Calculated properties

compound	symmetry	system	theory	remark	result	observed
Co₃Pd(100) surface	Imm2	slab thickness = 6.4 Å	DFT-PBEsol	-	work function 4.58 eV	-
Al3NPAs	P3m1	(11-20) surface, 7.3 Å film	DFT-r2SCAN	-	ionization potential 5.51 eV	-
In₃GaAlSb₅	R3m	Pb_In defect (site 2 of 3), sublattice concentration 1/12	r2SCAN+rVV10	doubtful: it includes the strain energy of another functional's geometry	substitutional energy 1.11 eV	-
Mg₂Cd₂SeTe₃	C2	Sb_Te defect (site 1 of 2), 5.56% Sb doping	HSE06@PBE	-	theoretical widest gap in the density of states around EF 1.156 eV; theoretical energy of the lowest unoccupied state relative to the highest occupied state 0.695 eV; total spin moment per cell 1 μ_B; max. atomic spin moment ms 0.192 μ_B	-
ScSbSeTe₂	-	nanosheet	DFT-HSE06	doubtful: the step to a band edge, which was taken from another method's bands, may not hold here	theoretical VBM–CBM gap 1.24 eV	-
NiSi	Pmmn	neutral V_Si defect, supercell size: 32 atoms	DFT-PBEsol	-	N(E) within ~0.4 eV of EF 0.231 states/eV per atom	-
Cd₂Zn₂S₃Te(112̄0) surface	P3m1	slab thickness = 10.1 Å	PBEsol+D3	-	ionization potential 5.19 eV	-
ordered Ge₀.₁Si₀.₉	I4̄	Bi_Ge defect, sublattice concentration 1/4	DFT-r2SCAN	doubtful: it includes the strain energy of another functional's geometry	substitutional energy 1.73 eV	-
Sb₄As₃Br₃	C2/m	nanosheet, N = 2 layers	r2SCAN+D3(BJ)-ATM	doubtful: so small a gap may close between the k-points	theoretical VBM–CBM gap 0.03 eV	-
Ga2Se2S	P1	As substituting for Se (site 1 of 4), 25% As	PBE+D2	doubtful	total spin moment per cell 0.087 μ_B; max. atomic spin moment ms 0.017 μ_B	-
Si₃N₄	-	thin film exposing the (0001) face, about 7 Å thick, with phosphorus in place of the outermost nitrogen	DFT-PBE	-	theoretical minimum direct band gap 1.749 eV	-
In3PAsSb	Cm	(010) surface, 6.6 Å film	DFT-r2SCAN	-	⟨dNN⟩ 2.612 Å; extent of the slab's atomic coordinates along the surface normal 5.142 Å; closest atom–atom distance 2.521 Å	-
rutile-type RuO₂	-	-	DFT-PBE	doubtful: it includes the strain energy of another functional's geometry	formation energy per atom -1.00 eV per atom	formation enthalpy = -305 kJ/mol (tetragonal, 298 K)
InSe	R3m	nanosheet, N = 3 layers	PBE+D3(BJ)	-	conduction band minimum below the vacuum level 4.66 eV	InSe (layered, R3m): electron affinity = 4.45 eV (few layers)
MnWSi₂	Amm2	-	DFT-PBEsol	-	unit-cell edge length a 3.971 Å; lattice constant b 3.012 Å; c-axis length 8.662 Å; calculated density 9.454 g/cm3; ⟨dNN⟩ 2.391 Å; closest atom–atom distance 2.360 Å	-
BN	Fmm2	sheet, 1 layer	DFT-r2SCAN	-	conduction band minimum below the vacuum level 0.80 eV	BN (cubic, F-43m): electron affinity = -0.3 eV
Heusler Co₂MnGa(110) surface	Fm3̄m	slab thickness = 8.1 Å	DFT-PBE	-	magnetization M 1.22 Bohr magnetons per atom	-
SnPbSTe(010) surface	Cm	slab thickness = 8.8 Å	DFT-PBE	-	conduction band minimum below the vacuum level 3.59 eV	-
AlBN₂	Pmc2₁	-	MACE-MPA-0 (machine-learned potential)	-	enthalpy of mixing ΔH_mix from the P63mc end members AlN and BN 258.3 meV/atom	-
NbSbF(112̄0) surface	R3m	slab thickness = 7.6 Å	DFT-PBEsol	-	surface energy σ 0.44 J m⁻²	-
CrWB2	Amm2	-	rVV10	doubtful: it includes the strain energy of another functional's geometry	formation energy per atom -0.34 eV per atom	-
ordered CdSe₀.₂Te₀.₈(010) surface	R3m	slab thickness = 9.3 Å	DFT-PBEsol	-	theoretical minimum direct band gap 1.297 eV	bulk CdSe0.2Te0.8 (alloy, F-43m): band gap = 1.43 eV (photoluminescence)
CuPt-ordered In₀.₅Ga₀.₅Sb(112̄0) surface	-	slab thickness = 6.8 Å	DFT-PBE	-	surface energy σ 0.39 J m⁻²	-
Pb₃Sn₂S₄Se(112̄0) surface	R3m	slab thickness = 4.2 Å	WC	doubtful: it includes the strain energy of another functional's geometry	surface energy σ 0.31 J m⁻²	-
HfZrTi₂N₄(112̄0) surface	R3̄m	slab thickness = 7.8 Å	PET-MAD-S 1.6 (machine-learned potential)	-	surface energy σ 2.96 J m⁻²	-
Bi₆Sb₂SeSTe₁₀	P1	-	HSE03	-	theoretical VBM–CBM gap 0.45 eV	-
Mg3Zn3TeSe5	P31m	-	DFT-HSE06	-	theoretical widest gap in the density of states around EF 2.738 eV; theoretical energy of the lowest unoccupied state relative to the highest occupied state 2.738 eV	-
Co₂NiSi₆(100) surface	Immm	slab thickness = 7.5 Å	DFT-PBE	doubtful: it includes the strain energy of another functional's geometry	surface energy σ 1.59 J m⁻²	-
PtCuAl(010) surface	Ima2	slab thickness = 6.5 Å	RPBE	-	N(E) within ~0.2 eV of EF 0.395 states/eV per atom	-
KMgScN₂	P4̄m2	Sb_Mg defect, sublattice concentration 1/8	DFT-PBE	doubtful	total spin moment per cell 0.173 μ_B; max. atomic spin moment ms 0.007 μ_B	-
NbSi₂	P3₁12	Zr_Nb defect, sublattice concentration 1/9	DFT-PBEsol	-	N(E) within ~0.4 eV of EF 0.311 states/eV per atom	-
Ga₃PAs₂	P3m1	C_P defect, sublattice concentration 1/4	PBE+D3(BJ)	doubtful: it includes the strain energy of another functional's geometry	substitutional energy 2.73 eV	-